formula, space group, system, theory, remark, highest phonon wavenumber at q = 0 (without LO–TO splitting) [cm^-1], observed
MgZnTe2, P3m1, -, DFT (PBEsol), without LO-TO splitting, 262, -
W2MoC3, P-6m2, -, r2SCAN meta-GGA, without LO-TO splitting, 724, -
3R-copper indium oxide, -, -, DFT (PBEsol), without LO-TO splitting, 660, "highest zone-centre phonon = 678 cm⁻¹ (3-layer polytype, powder, Raman)"
V3Co, Pm-3n, on the lattice of V3Ir, DFT (PBEsol), without LO-TO splitting, 332, -
thallium indium disulfide (TlInS2), I4/mcm, -, DFT (PBEsol), without LO-TO splitting, 330, -
cubic strontium chloride, -, "(001)-plane biaxial strain: +3%, cell clamped out of plane", DFT (PBEsol), without LO-TO splitting, 176, -
ScIrSi3, I4mm, -, DFT (PBEsol), without LO-TO splitting, 460, -
LiAlSi, F-43m, "+2% biaxial strain in the (110) plane, other dimensions held", DFT-LDA, without LO-TO splitting, 371, -
LiISe3, P63, -, SevenNet-0 (machine-learned potential), without LO-TO splitting, 486, -
tantalum arsenide (TaAs), I41md, -, DFT (PBEsol), without LO-TO splitting, 259, "highest zone-centre phonon = 261 cm⁻¹ (at room temperature, by polarised Raman scattering, on a single crystal)"
C, Fd-3m, -, DFT (PBEsol), without LO-TO splitting, 1306, "highest zone-centre phonon = 1332 cm⁻¹ (diamond, single crystal, Raman)"
ScGaAl2N4, P4mm, -, DFT (PBEsol), without LO-TO splitting, 745, -
In2AlPSb2, I-4m2, -, DFT (PBEsol), without LO-TO splitting, 326, -
WTiGe2Si2, P4mm, -, DFT (PBEsol), without LO-TO splitting, 335, -
B2 MgAg, -, -, DFT (PBEsol), without LO-TO splitting, 208, -
NaNCS, R3m, -, PET-OMAD-S (machine-learned potential), without LO-TO splitting, 2049, -
AgBiS2, R-3m, -, DFT (PBEsol), without LO-TO splitting, 251, -
Li2PdAl, F-43m, -, PET-OMAD-S (machine-learned potential), without LO-TO splitting, 432, -
antifluorite potassium telluride, -, -, DFT (PBEsol), without LO-TO splitting, 112, -
rutile tin dioxide, P42/mnm, ε_biax = +3% in the (001) plane, DFT (PBEsol), without LO-TO splitting, 683, "unstrained SnO2 (rutile, P42/mnm): highest zone-centre phonon = 776 cm⁻¹ (single crystal, B2g, Raman)"
fluorite-type PtSn2, Fm-3m, -, DFT (PBEsol), without LO-TO splitting, 144, -
PbZnS2, P-4m2, -, PET-OMAD-S (machine-learned potential), without LO-TO splitting, 282, -
Laves phase RbBi2, -, -, PET-OMAD-S (machine-learned potential), without LO-TO splitting, 89, -
Li3Ga2, R-3m, -, DFT (PBEsol), without LO-TO splitting, 407, -
Ti2CN, P4/mmm, -, DFT (PBEsol), without LO-TO splitting, 613, -
GaAlAs2, P3m1, uniaxially strained by +3.6% along [0001], DFT (PBEsol), without LO-TO splitting, 346, -
TiTaZrAl5, P4/mmm, -, PET-OMAD-S (machine-learned potential), without LO-TO splitting, 314, -
MgZnO2, R-3m, uniaxially strained by -0.8% along [1-100], DFT (PBEsol), without LO-TO splitting, 537, -
tetragonal silicon disulfide, I-42d, -, DFT (PBEsol), without LO-TO splitting, 541, "SiS2 (bulk chain structure of edge-sharing tetrahedra, Ibam): highest zone-centre phonon = 630 cm⁻¹ (Raman)"
HfGeN2, P-6m2, -, r2SCAN meta-GGA, without LO-TO splitting, 589, -
TiVCN, P3m1, -, DFT (PBEsol), without LO-TO splitting, 704, -
YInN2, R-3m, -, DFT (PBEsol), without LO-TO splitting, 569, -